Calculated properties

Cd6 Mn1 O8 (space group Fm-3m) / r²SCAN / maximum local magnetic moment 2.62 μ_B / magnetization 0.00 T / magnetic energy difference ΔE = E_other − EFM (lowest-energy other order) -4 meV per magnetic atom
Ca1 Cu2 O4 Sr1 (space group P4/mmm) / r2SCAN+U / maximum local magnetic moment 0.54 μ_B / magnetization 0.00 T / magnetic energy difference ΔE = E_other − EFM (lowest-energy other order) -137 meV per magnetic atom
beta-NiUO4 / r2SCAN+U / maximum local magnetic moment 1.69 μ_B / magnetization 0.00 T / magnetic energy difference ΔE = E_other − EFM (lowest-energy other order) -3 meV per magnetic atom
O4 Pt1 V1 (space group I4_1md) / r²SCAN / maximum local magnetic moment 0.83 μ_B / magnetization 0.00 T / magnetic energy difference ΔE = E_other − EFM (lowest-energy other order) -6 meV per magnetic atom
Cr2 F5 (space group C2/c) / r2SCAN+U / maximum local magnetic moment 3.06 μ_B / magnetization 0.00 T / magnetic energy difference ΔE = E_other − EFM (lowest-energy other order) -9 meV per magnetic atom; vs lab value: ordered moment 3.59 μB (for Cr, the larger of two sites', assigned to Cr²⁺, at 2 K, by neutron diffraction, on a powder)
F6 Mn1 Sn1 (space group R-3) / r²SCAN / maximum local magnetic moment 4.24 μ_B / magnetization 0.00 T / magnetic energy difference ΔE = E_other − EFM (lowest-energy other order) -5 meV per magnetic atom
Gd2 O5 Si1 (space group P2_1/c) / r²SCAN (remark: the magnetic order is undecided) / maximum local magnetic moment 6.87 μ_B / magnetization 0.00 T / magnetic energy difference ΔE = E_other − EFM (lowest-energy other order) -2 meV per magnetic atom
Ni7Ir (space group Fm-3m) / GGA-PBEsol / maximum local magnetic moment 0.82 μ_B / magnetization 0.56 T / absolute spin polarisation at the Fermi level 53 % / magnetic energy difference ΔE = E_other − EFM (lowest-energy other order) 18 meV per magnetic atom
Hg1 Mg1 Sc2 (space group Fm-3m) / r2SCAN+rVV10 (remark: the magnetic order is undecided) / maximum local magnetic moment 0.19 μ_B / magnetization 0.00 T / absolute spin polarisation at the Fermi level 0.00 % / magnetic energy difference ΔE = E_other − EFM (lowest-energy other order) -2 meV per magnetic atom
Co1 O5 Ru1 Sr1 (space group C2/c) / r²SCAN / maximum local magnetic moment 2.57 μ_B / magnetization 0.11 T
Fe1 O6 Pd1 Sr2 (space group R-3) / r²SCAN / maximum local magnetic moment 3.00 μ_B / magnetization 0.00 T / absolute spin polarisation at the Fermi level 0.00 % / magnetic energy difference ΔE = E_other − EFM (lowest-energy other order) -18 meV per magnetic atom
Cr6 O11 (space group P-1) / r²SCAN / maximum local magnetic moment 2.09 μ_B / magnetization 1.00 T / magnetic energy difference ΔE = E_other − EFM (lowest-energy other order) 16 meV per magnetic atom